formula	symmetry	system	method	remark	result	experiment
half-Heusler TiNiSi	-	-	PET-OMat-S (machine-learned potential)	-	polycrystalline longitudinal sound velocity 7.088 km s⁻¹; aggregate shear-wave velocity V_S 4.178 km s⁻¹; Debye temperature from elastic wave velocities 565.9 K	-
Mg2Zn2SnSiO8	Imm2	-	rigid-ion Morse (force field)	-	bulk modulus K 150 GPa	-
(100) InGa2P3 surface	I-4m2	7.9 Å film	PBEsol	-	calculated electronic band gap 1.0 eV	-
Ta6SnSb	Pm-3	-	SevenNet-l3i5 (machine-learned potential)	-	volume 19 Å³ per atom	-
Co3Tc	Pm-3m	-	WC	-	mean density of states in a window of roughly ±0.4 eV centred on E_F 1.480 states/eV per atom; near-E_F spin polarization 10.72 %; largest local magnetic moment (spin contribution) 0.388 Bohr magnetons; enthalpy of mixing ΔH_mix with respect to pure Fm-3m technetium and Fm-3m cobalt 79.22 meV atom⁻¹	-
ScTaO4	Pc	neutral vacancy on the Ta sublattice (V_Ta), 24-atom cell	LDA	-	net spin magnetic moment per cell 3 Bohr magnetons; largest local magnetic moment (spin contribution) 0.884 Bohr magnetons	-
(11-20) InGaN2 surface	P3m1	10.1 Å film	PBE+D3(BJ)	-	calculated direct gap E_g,dir 0.858 eV	In0.5Ga0.5N (alloy, wurtzite, P63mc): band gap 1.75 eV (film, 295 K, optical absorption)
Zn2PBr	R3m	-	PBE+D3(BJ)	without LO-TO splitting	highest phonon wavenumber at q = 0 (without LO–TO splitting) 353 cm^-1	-